Crystal, Space group, System, Theory, Result, observed
Ca₃SbBO₃, P6₃/mmc, "gap: G0W0, wavelength: 589, thickness: 500", G₀W₀@r2SCAN, theoretical G₀W₀ quasiparticle gap to which the spectrum is aligned 3.65 eV, -
Zn₂Sn₂SbP₃, C2, -, G₀W₀@r2SCAN, theoretical G₀W₀ quasiparticle gap to which the spectrum is aligned 1.02 eV; theoretical fundamental band gap from G₀W₀ 1.02 eV, -
LiSi2N3, Cmc21, -, G₀W₀@r2SCAN, theoretical G₀W₀ quasiparticle gap to which the spectrum is aligned 7.43 eV; theoretical fundamental band gap from G₀W₀ 7.43 eV, "optical gap 6.4 eV (the energy of exciton creation, at an unstated temperature, by diffuse reflectance)"
NaSi2N3, Cmc21, -, G₀W₀@r2SCAN, theoretical G₀W₀ quasiparticle gap to which the spectrum is aligned 6.56 eV; theoretical fundamental band gap from G₀W₀ 6.56 eV, -